DFT results

[DFT (r2SCAN)] Cu₆P₂S [P3̄m1]: calculated energy gap = 0.00 eV
[r2SCAN+rVV10] GaCrS₂ [Cm]: calculated energy gap = 0.96 eV
[hybrid DFT (HSE06)] PbLaAlTiO₆ [R3]: calculated energy gap = 3.75 eV
[an optimally tuned hybrid with spin-orbit coupling] rutile germanium(IV) oxide [P4₂/mnm]: calculated energy gap = 4.57 eV; vs experiment: band gap = 4.6 eV (rutile, single crystal, spectroscopic ellipsometry)
[DFT (r2SCAN)] LiPdAuZn [F-43m]: calculated energy gap = 0.00 eV
[DFT (PBEsol)] L12 zirconium trialuminide [Pm3̄m]: calculated energy gap = 0.00 eV; vs experiment: ZrAl3 (tetragonal, I4/mmm): band gap = 0 eV (a metal, no gap)
[hybrid DFT (HSE06)] Li2Cu2TiS4 [I-42m]: calculated energy gap = 2.73 eV
[r2SCAN+D3] Mg₂OsH₆ [Fm3̄m]: calculated energy gap = 3.85 eV
[DD-r2SCANH with spin-orbit coupling] Y₂BeO₄ [Pnma]: calculated energy gap = 7.11 eV
[HSE06+D3] Lu₂Br₂Cl [C2/m]: calculated energy gap = 1.33 eV
[hybrid DFT (HSE06)] MoONCl [P2₁/m]: calculated energy gap = 2.06 eV
[hybrid DFT (HSE06)] NaTlCl₄ [P4/nbm]: calculated energy gap = 3.42 eV
[DFT (r2SCAN)] W₂AlB₆ [R3̄m]: calculated energy gap = 0.00 eV
[hybrid DFT (HSE06)] beta-LiAsSe₂: calculated energy gap = 1.41 eV; vs experiment: optical gap = 1.06 eV (at an unstated temperature)
[hybrid DFT (HSE06)] Ge3SiAs4Se4 [Pnn2]: calculated energy gap = 2.35 eV
[hybrid DFT (HSE06)] Sn₃P₄O₁₂F₆ [P1̄]: calculated energy gap = 3.31 eV
[hybrid DFT (HSE06)] Tl₄WMoO₈ [P1]: calculated energy gap = 3.98 eV
[DFT (r2SCAN)] AcB₆ [P6/mmm]: calculated energy gap = 0.00 eV
[DFT (r2SCAN)] ScFe4Si2 [Pnnm]: calculated energy gap = 0.00 eV
[hybrid DFT (HSE06)] FeCo2P6 [Pnnm]: calculated energy gap = 1.09 eV
[r2SCAN+rVV10] CaMgSb [I4/mmm]: calculated energy gap = 0.00 eV
[hybrid DFT (HSE06)] TlGeI₂Cl [Cmc2₁]: calculated energy gap = 2.62 eV
[hybrid DFT (HSE06)] YCr₂Se₄ [C2/m]: calculated energy gap = 0.00 eV
[hybrid DFT (HSE06)] Li2O [P63/mmc]: calculated energy gap = 7.21 eV; vs experiment: Li2O (Fm-3m): optical gap = 6.6 eV (optical absorption)
[hybrid DFT (HSE06)] TlPt₂Se₃ [R3̄m]: calculated energy gap = 1.39 eV
[hybrid DFT (HSE06)] silver(I) metaphosphate [P2₁2₁2₁]: calculated energy gap = 4.02 eV
[r2SCAN+rVV10] AcCl3 [P63/m]: calculated energy gap = 5.55 eV
[GW (G0W0 from r2SCAN)] orthorhombic strontium zirconium trioxide [Pnma]: calculated energy gap = 5.90 eV
[hybrid DFT (HSE06)] Pb2SnF6 [P21/m]: calculated energy gap = 4.38 eV
[DFT (r2SCAN)] LiPSe₂ [Pm]: calculated energy gap = 0.07 eV
[r2SCAN+rVV10] Cd₂SiTe₄ [I4̄]: calculated energy gap = 1.48 eV
[hybrid DFT (HSE06)] BaCdSbH [P4/nmm]: calculated energy gap = 0.37 eV